Computed values

Within r2SCAN, MoNaSi2O6 (P-1) is found to have a site magnetic moment (max.) of 1.12 μ_B and a magnetisation μ0M of 0.21 T.

Measurements on LiSbO3 (Pnna) find a volume of 10.78 Å³/atom (diffraction). Within r2SCAN, LiSbO3 (Pnna) is found to have a mean atomic volume of 10.8 Å^3/atom.